[r2SCAN] TlW6O18 (P6mm) (remark: doubtful): density of states within about 0.4 eV of the Fermi level = 0.079 states/eV per atom
[r2SCAN] ordered Hf0.5Zr0.5Se2, neutral hafnium-site vacancy in a sheet, supercell size: 24 atoms (remark: doubtful: the moment doesn't fit the electron count, so bands are partly filled on this k-mesh): net spin moment of the cell = 0.505 μB, largest spin moment on one atom = 0.138 μB
[LDA] orthorhombic N2 O1 Ti2 (Cmc21, no. 36), (010) surface, 6.0-Å-thick slab: ionization energy = 5.04 eV
[PBEsol] tetragonal perovskite PbVO3, neutral oxygen-site vacancy (2-fold site), 30-atom supercell, referenced to the pure elements: formation energy = 4.40 eV
[r2SCAN] cotunnite-type CaH2 (Pnma, no. 62), neutral interstitial hydrogen, supercell size: 24 atoms: largest shift of a host atom = 0.125 Å
[PBEsol] trigonal ordered Mg0.5Hg0.5O (P3m1, no. 156), (11-20) surface, 8.4-Å-thick slab: ionization energy = 6.05 eV
[revTPSS] cubic S2 Sn1 (Fd-3m, no. 227), (001) surface, 5.2-Å-thick slab: ionization energy = 5.98 eV; vs expt.: S2 Sn1 (2H polytype, hexagonal layered, P-3m1): ionisation energy 6.44 eV (single crystal, (001) face, 300 K, XPS valence band and secondary electron cut-off)
[BLYP] Na2Al2SiGe (P4mm), neutral Na-on-Ge antisite, 24-atom cell: density of states within about 0.4 eV of the Fermi level = 0.228 states/eV per atom
[LDA] tetragonal Nb1 P1 Si1 (P4/nmm, no. 129), neutral phosphorus-site vacancy, 24-atom supercell, referenced to the pure elements (remark: doubtful: it includes the strain energy of another functional's geometry): formation energy = 2.92 eV
[PBE+D3(BJ)] monoclinic InSe, freestanding sheet, layer count 4: electron affinity = 4.16 eV; vs expt.: InSe (layered, R3m): electron affinity 4.45 eV (few layers)
[PW91] t-HfO2, (100) surface, 9.0-Å-thick slab (remark: doubtful: it includes the strain energy of another functional's geometry): surface energy = 1.53 J/m2
[PBE] orthorhombic Ca1 Hf4 O12 Sn1 Zn2 (Immm, no. 71): mean electron effective mass = 0.76 m_e
[LDA] CaHfO2F2 (R3m), (11-20) surface, 7.3 Å film: mean distance to the nearest neighbour = 2.052 Å, distance between the film's outermost nuclei = 6.268 Å, shortest distance between two atoms = 1.915 Å
[PBEsol] Cu (Fm-3m), (111) surface, 10.3 Å film: theoretical band gap = 0.00 eV; vs expt.: bulk Cu (Fm-3m): band gap 0 eV (a metal, no gap)
[vdW-DF-C09] orthorhombic ordered Ge0.375Si0.625 (Pmm2, no. 25), neutral silicon-on-germanium antisite defect (site 2 of 3), 32-site supercell, μ_Ge at the Ge-rich limit (remark: doubtful: it includes the strain energy of another functional's geometry): formation energy = -0.09 eV
[LDA] α-SnO (P4/nmm), sheet, 1 layer: electron affinity = 2.73 eV; vs expt.: SnO (P4/nmm): electron affinity 3.8 eV (printed film about 4 nm thick, UPS)